First-principles data

monoclinic K2ClBr [C2/m, monoclinic], +6.75% shear deformation between [100] and [010] by WC → conduction-band effective mass 0.41 m_e
trigonal MgCd3S2Te2 [P3m1, trigonal], same cell size and shape as MgZn3S2Te2 by PBEsol → calculated energy band gap 0.32 eV
zinc-blende ZnSe [F-43m] by PBE+U → volume 23.7 Å³/atom; vs observed: volume = 22.55 Å³/atom (diffraction)
rhombohedral Ga4PAs3 [R3m, rhombohedral], (0001)-plane biaxial strain: +1%, cell clamped out of plane by PET-OMat-S (machine-learned potential) → energy difference ΔE with respect to the unstrained lattice 2.313 meV atom⁻¹, ⟨σ∥⟩ (tension positive) 1.551 GPa